In the lab, unstrained Ni2SiO4 (spinel, Fd-3m) shows a highest zone-centre phonon of 849 cm⁻¹ (Raman). We ran rigid-ion Morse (force field) on cubic Ni2SiO4 (dinickel orthosilicate) (space group Fd-3m, no. 227) ((111)-plane biaxial strain: +1.5%) (remark: without LO-TO splitting) and found that its highest-frequency Γ mode without LO–TO splitting is 872 cm^-1.